We ran optB88-vdW on iridium (under biaxial strain of +3% in the (110) plane) and found that its calculated band gap is 0.00 eV. In the lab, unstrained Ir (Fm-3m) shows a band gap of 0 eV (a metal, no gap). We ran BEEF-vdW on rhombohedral Y4PdNi2Zn (R-3m) and found that its mean atomic volume is 21.1 Å³/atom.